DFT (PBE) predicts that orthorhombic CoAsP (#61) has a unit-cell edge length a of 5.713 Å, a cell parameter along the b axis of 5.735 Å and a cell length c of 10.45 Å.
DFT (PBEsol) predicts that orthorhombic Pt2InP (platinum indium phosphide) (#31) has a unit-cell edge length a of 3.491 Å, a cell parameter along the b axis of 6.462 Å, a cell length c of 5.963 Å, a density ρ of 13.23 g/cm³, a mean nearest-neighbor separation of 2.460 Å and a smallest first-neighbour distance of phosphorus of 2.368 Å.
PBE+U gives monoclinic KNi2O3 (potassium nickel oxide) (#12) a unit-cell edge length a of 10.23 Å, a cell parameter along the b axis of 6.100 Å, a cell length c of 6.928 Å and a conventional unit-cell parameter β of 119.5 degrees.
DFT (PBE) predicts that SnGe2SiO8 (Cmm2) has a unit-cell edge length a of 6.313 Å, a cell parameter along the b axis of 6.433 Å, a cell length c of 5.899 Å, a density ρ of 5.822 g/cm³, a mean nearest-neighbor separation of 1.868 Å and a smallest first-neighbour distance of oxygen of 1.827 Å.
DFT (PBEsol) predicts that trigonal ZrNb2MoN4 (zirconium niobium molybdenum nitride) (#164) has a unit-cell edge length a of 2.927 Å, a cell length c of 11.59 Å, a density ρ of 8.281 g/cm³, a mean nearest-neighbor separation of 2.198 Å, a smallest first-neighbour distance of zirconium of 2.307 Å and a longest Zr bond length in the first coordination shell of 2.307 Å.
DFT (PBEsol) predicts that rhombohedral ordered InAs0.5Sb0.5 (#160) (+2% uniaxial strain along [1-100]) has a unit-cell edge length a of 4.521 Å, a cell length c of 43.54 Å, a density ρ of 5.590 g/cm³, a mean nearest-neighbor separation of 2.702 Å, a smallest first-neighbour distance of indium of 2.634 Å and a longest In bond length in the first coordination shell of 2.830 Å.
DFT (PBEsol) gives orthorhombic MnNiF4 (manganese nickel fluoride) (#65) (+2.25% biaxial strain in the (100) plane) a unit-cell edge length a of 6.588 Å, a cell parameter along the b axis of 6.874 Å, a cell length c of 3.217 Å, a density ρ of 4.322 g/cm³, a mean nearest-neighbor separation of 2.040 Å and a smallest first-neighbour distance of nickel of 2.044 Å.
DFT (PBEsol) gives a sheet of CoCl2 a unit-cell edge length a of 3.404 Å, a mean nearest-neighbor separation of 2.382 Å and a height difference Δz between the highest and lowest atoms of 2.692 Å.
DFT (PBE) predicts that BaNi4In12 (Im-3) has a unit-cell edge length a of 9.682 Å.
DFT (PBE) predicts that trigonal Ga2NP (#156) (+1.5% biaxial strain in the (0001) plane) has a unit-cell edge length a of 3.608 Å, a cell length c of 5.862 Å, a density ρ of 4.635 g/cm³, a mean nearest-neighbor separation of 2.101 Å, a smallest first-neighbour distance of nitrogen of 1.979 Å and a longest N bond length in the first coordination shell of 2.154 Å.
DFT (PBEsol) predicts that monoclinic ordered HgSe0.25Te0.5S0.25 (#6) (Pm order with 46% unlike pairs) has a unit-cell edge length a of 6.255 Å, a cell parameter along the b axis of 4.426 Å, a cell length c of 8.875 Å, a density ρ of 7.897 g/cm³ and a mean nearest-neighbor separation of 2.645 Å.
PBE+U predicts that Na3CrF7 (Cm) has a unit-cell edge length a of 7.512 Å, a cell parameter along the b axis of 7.767 Å, a cell length c of 6.000 Å and a conventional unit-cell parameter β of 124.0 degrees.
PBE+U gives orthorhombic In6Cr2SnO8 (indium chromium tin oxide) (#71) a unit-cell edge length a of 7.310 Å, a cell parameter along the b axis of 7.334 Å and a cell length c of 11.12 Å.
PBE+D3(BJ) gives monoclinic HfSSe (#12) (at 1.5 GPa) a unit-cell edge length a of 13.17 Å, a cell parameter along the b axis of 3.629 Å, a cell length c of 6.274 Å, a density ρ of 7.239 g/cm³, a mean nearest-neighbor separation of 2.569 Å and a smallest first-neighbour distance of hafnium of 2.530 Å.
DFT (PBE) predicts that orthorhombic intermetallic CoPt3Al2 (#51) has a unit-cell edge length a of 15.96 Å, a cell parameter along the b axis of 3.969 Å and a cell length c of 5.357 Å.
DFT (PBE) gives ScTaPb2Ge2 (C2) (+4.5% biaxial strain in the (100) plane) a unit-cell edge length a of 5.607 Å, a cell parameter along the b axis of 9.812 Å, a cell length c of 5.747 Å, a density ρ of 9.759 g/cm³, a mean nearest-neighbor separation of 2.892 Å and a smallest first-neighbour distance of germanium of 2.840 Å.
DFT (PBE) gives NdCrSe3 (Pnma) a unit-cell edge length a of 8.041 Å, a cell parameter along the b axis of 3.949 Å and a cell length c of 13.85 Å.
Experimentally, BiFeO3 (R3c) has a = 5.581, c = 13.876 Å (rhombohedral perovskite, powder, calcined at 800 C, multiphase sample, XRD Rietveld) and a density of 8.33 g/cm³ (rhombohedral R3c, powder, X-ray density, XRD Rietveld). DFT (PBE) gives R-phase bismuth ferrite a unit-cell edge length a of 5.619 Å, a cell length c of 14.01 Å, a density ρ of 8.134 g/cm³, a mean nearest-neighbor separation of 2.026 Å, a smallest first-neighbour distance of iron of 1.955 Å and a longest Fe bond length in the first coordination shell of 2.167 Å.
PBE+U gives tetragonal Cs2Rb4Co2O5 (cesium rubidium cobalt oxide) (#136) a unit-cell edge length a of 7.071 Å and a cell length c of 12.34 Å.
When TbNi4Si (Cmmm) is measured, a = 5.058, b = 8.213, c = 3.948 Å (298 K, powder X-ray diffraction, on the paper's own axes). DFT (PBE) predicts that TbNi4Si (Cmmm) has a unit-cell edge length a of 5.076 Å, a cell parameter along the b axis of 8.175 Å, a cell length c of 3.958 Å, a density ρ of 8.528 g/cm³, a mean nearest-neighbor separation of 2.450 Å and a smallest first-neighbour distance of silicon of 2.365 Å.
DFT (PBE) predicts that CdZn3O4 (Cm) (+0.75% biaxial strain in the (001) plane) has a unit-cell edge length a of 10.97 Å, a cell parameter along the b axis of 6.802 Å, a cell length c of 7.973 Å, a density ρ of 5.706 g/cm³, a mean nearest-neighbor separation of 2.033 Å and a smallest first-neighbour distance of zinc of 1.987 Å.
DFT (r2SCAN) predicts that TaNb2VO10 (Pm) has a unit-cell edge length a of 3.950 Å, a cell parameter along the b axis of 3.771 Å, a cell length c of 12.67 Å, a density ρ of 5.083 g/cm³, a mean nearest-neighbor separation of 1.824 Å and a conventional unit-cell parameter β of 90.04 degrees.
DFT (PBE) gives Rb3Cl2Br (P-6m2) a unit-cell edge length a of 4.668 Å, a cell length c of 12.52 Å, a density ρ of 2.863 g/cm³ and a mean nearest-neighbor separation of 3.388 Å.
PBE+D3(BJ) gives trigonal ordered In0.5Ga0.5S0.5Se0.5 (#156) (-2.4% biaxial strain in the (0001) plane) a unit-cell edge length a of 3.729 Å, a cell length c of 32.60 Å, a density ρ of 5.001 g/cm³, a mean nearest-neighbor separation of 2.486 Å, a smallest first-neighbour distance of selenium of 2.462 Å and a longest Se bond length in the first coordination shell of 2.602 Å.
PBE+U predicts that orthorhombic RbNiHfF7 (rubidium nickel hafnium fluoride) (#63) has a unit-cell edge length a of 6.526 Å, a cell parameter along the b axis of 11.29 Å and a cell length c of 8.080 Å.
PBE+U predicts that rhombohedral LiMg2Mn3O8 (lithium magnesium manganese oxide) (#160) has a unit-cell edge length a of 5.949 Å and a cell length c of 14.55 Å.
DFT (PBE) gives tetragonal intermetallic Mn4CoBi2 (#140) a unit-cell edge length a of 10.34 Å and a cell length c of 4.877 Å.
DFT (PBE) gives trigonal Cd4Hg2SSe5 (#156) (-0.8% biaxial strain in the (11-20) plane) a unit-cell edge length a of 4.345 Å, a cell length c of 21.23 Å, a density ρ of 6.062 g/cm³, a mean nearest-neighbor separation of 2.654 Å, a smallest first-neighbour distance of cadmium of 2.610 Å and a longest Cd bond length in the first coordination shell of 2.682 Å.
DFT (PBE) gives orthorhombic Cd3SSe2 (#44) a unit-cell edge length a of 4.321 Å, a cell parameter along the b axis of 12.97 Å, a cell length c of 6.113 Å, a density ρ of 5.110 g/cm³ and a mean nearest-neighbor separation of 2.611 Å.
DFT (PBEsol) gives orthorhombic intermetallic Ru4IrNi3 (#42) (-1% biaxial strain in the (010) plane) a unit-cell edge length a of 5.211 Å, a cell parameter along the b axis of 8.344 Å, a cell length c of 9.056 Å, a density ρ of 13.03 g/cm³, a mean nearest-neighbor separation of 2.560 Å and a smallest first-neighbour distance of iridium of 2.590 Å.
DFT (PBEsol) gives orthorhombic intermetallic Fe3Co (#65) (+1.6% uniaxial strain along [100]) a unit-cell edge length a of 2.829 Å, a cell parameter along the b axis of 3.943 Å, a cell length c of 7.885 Å, a density ρ of 8.552 g/cm³, a mean nearest-neighbor separation of 2.418 Å and a smallest first-neighbour distance of iron of 2.415 Å.
DFT (PBE) predicts that monoclinic Sc4In3N7 (scandium indium nitride) (#12) (-1% uniaxial strain along [010]) has a unit-cell edge length a of 10.32 Å, a cell parameter along the b axis of 4.552 Å, a cell length c of 7.294 Å, a density ρ of 6.096 g/cm³, a mean nearest-neighbor separation of 2.240 Å and a smallest first-neighbour distance of nitrogen of 2.209 Å.